First-principles data

DFT-PBE run on BaAl₂TiO₆ (R32, #155) (remark: doubtful: it includes the strain energy of another functional's geometry) finished: energy of formation = -2.6 eV/atom
DFT-r2SCAN run on Al₂NP (P3m1, #156), under biaxial strain of +2% in the (0001) plane finished: volume = 15 Å³/atom
DFT-PBEsol run on 4H-SiC (P63mc), -1.6% biaxial strain in the (11-20) plane finished: strain normal to the (11-20) plane = 0.638 %
MEAM (force field) run on Mn3Fe4Co (C2/m) finished: volume = 12 Å³/atom
rSCAN run on TiRuTe (F4̄3m, #216) finished: theoretical smallest direct gap = 1.658 eV
GFN1-xTB (tight binding) run on NbW₂MoSe₈ (Pmm2, #25), under biaxial strain of +1.5% in the (010) plane finished: volume = 19 Å³/atom
optB88-vdW run on ScIn₂P₂As (P6̄m2, #187), at 1.5 GPa finished: density of states within about 0.2 eV of the Fermi level = 0.154 states/eV per atom
DFT-r2SCAN run on W₃VSi₈ (P2/m, #10) finished: energy of formation = -0.3 eV/atom
DFT-r2SCAN run on BaFe₂P₂ (I4/mmm, #139) finished: density of states within about 0.2 eV of the Fermi level = 0.498 states/eV per atom
WC run on NiSi₃P₄ (I4̄2m, #121), at 4 GPa finished: theoretical band gap = 0.3 eV
SevenNet-l3i5+D3(BJ) (machine-learned potential) run on Ga2SeS (R3m) finished: energy of formation = -0.6 eV/atom
DFT-r2SCAN run on CSi₃ (P3m1, #156) finished: volume = 15 Å³/atom
MACE-MPA-0 (machine-learned potential) run on Al₂AsSb (R3m, #160), uniaxial strain ∥ [0001]: -4.5% finished: volume = 26 Å³/atom
rev-vdW-DF2 run on AlB₅N₆ (Amm2, #38), at 1 GPa finished: lattice constant a = 6.263 Å, lattice constant b = 2.592 Å, lattice constant c = 13.76 Å, density = 2.454 g/cm³, mean distance to the nearest neighbour = 1.476 Å, shortest distance from B to its first shell of neighbours = 1.377 Å
DFT-PBEsol run on Mg2Co3Pt3C2 (P-4m2) finished: density of states within about 0.2 eV of the Fermi level = 0.787 states/eV per atom, spin polarisation near the Fermi level = -12.81 %, largest spin moment on one atom = 1.102 μB
HSE06@PBE run on In₂GaP₃ (Imm2, #44), [010], [100] shear strain component = +1.12% finished: theoretical smallest direct gap = 1.629 eV
GFN1-xTB (tight binding) run on GeSi₇C₈ (P3m1, #156), [11̄00], [0001] shear strain component = +2.25% finished: theoretical smallest direct gap = 3.182 eV
DFT (LDA) run on W₂SSe₃ (P3m1, #156) finished: theoretical smallest direct gap = 1.258 eV
DFT-r2SCAN run on silica (SiO₂) (Cc, #9), uniaxial strain ∥ [010]: -2.4% finished: longest distance from Si to its first shell of neighbours = 1.617 Å, mean transverse strain = -0.261 %
PET-OMat-S (machine-learned potential) run on wurtzite cadmium sulfide, under biaxial strain of -1.5% in the (0001) plane finished: volume = 26 Å³/atom; vs lab value: unstrained CdS (P63mc): volume = 25.12 Å³/atom (diffraction)
PBE+D3(BJ) run on Mo2S3Se (Pmm2) finished: volume = 18 Å³/atom
DFT-PBEsol run on karrooite (magnesium dititanate), at 5 GPa finished: theoretical band gap = 2.8 eV; vs lab value: MgTi2O5 (Cmcm) at ambient pressure: band gap = 3.6 eV (298 K)
PET-MAD-S 1.6 (machine-learned potential) run on PtCu₃Al₆ (Pm, #6), uniaxial strain ∥ [001]: -2% finished: energy relative to the unstrained cell = 3.823 meV/atom, uniaxial stress, positive in tension = -4.078 GPa
PET-OMat-S (machine-learned potential) run on IrO2 (P42/mnm) finished: volume = 11 Å³/atom; vs lab value: volume = 10.68 Å³/atom (diffraction)